DFT results

- Ag3Zr2 (P4/nmm), (110) slab: r2SCAN+rVV10 vacuum work function 4.31 eV
- hcp Sc (P6_3/mmc), (10-12) slab: r2SCAN vacuum work function 3.18 eV; vs lab value: Sc (P63/mmc): work function 3.5 eV
- AlFe8 (R-3), (12-32) slab: r2SCAN vacuum work function 3.78 eV
- GaPd2Gd (Pnma), (101) slab: r2SCAN vacuum work function 3.08 eV